DFT results

CdHg3Se2Te2 (space group R3m), (11-20) surface, 6.7 Å film | HSE12 | computed min. direct gap 1.803 eV
KSnH (space group P21/m), (010) surface, 6.9 Å film | HSE06 hybrid DFT | computed min. direct gap 2.146 eV
cesium rubidium lanthanum fluoride CsRb2LaF6 (space group C2/m) | HSEsol | computed min. direct gap 7.497 eV
cadmium mercury telluride CdHg4Te5 (space group Imm2), (1 0 0) slab, 6.9 Å thick layer | HSE06 hybrid DFT (remark: doubtful: the cells may differ in a second way, such as a distortion that only some of them made, so their differences needn't come from the stated change) | computed min. direct gap 1.528 eV; vs experimental value: bulk CdHg4Te5 (alloy, F-43m): band gap = 0.15 eV (295 K, standard empirical value)
Al2In3P3As2 (space group Imm2) | sX-LDA | computed min. direct gap 1.192 eV
tin sulfide SnS (space group Cmc2_1), isolated sheet, 1L | HISS | computed min. direct gap 2.546 eV; vs experimental value: bulk SnS (orthorhombic, Pnma): smallest direct gap = 1.3 eV
rubidium palladium hydride Rb2PdH4 (space group I4/mmm), (1 0 0) slab, 6.0 Å thick layer | HSE06 hybrid DFT | computed min. direct gap 4.127 eV
potassium thallium chloride KTlCl4 (space group I4_1/a), (0 0 1) slab, 7.5 Å thick layer | HSE12s | computed min. direct gap 4.333 eV
Al4AsSb3 (space group P3m1), (11-20) slab, 10.6 Å thick layer | HSEsol | computed min. direct gap 1.874 eV
La2PdO2 (space group I4/mmm), (101) surface, 11.3 Å film | r2SCAN meta-GGA (remark: doubtful: the gap is so narrow that the bands may be crossed or inverted) | computed min. direct gap 0.195 eV
delafossite ScAgO2 (space group R-3m), (11-20) surface, 9.6 Å film | DFT (PBEsol) | computed min. direct gap 2.383 eV
strontium nickel fluoride SrNiF6 (space group R-3m), (11-20) slab, 3.6 Å thick layer | r2SCAN-L | computed min. direct gap 1.913 eV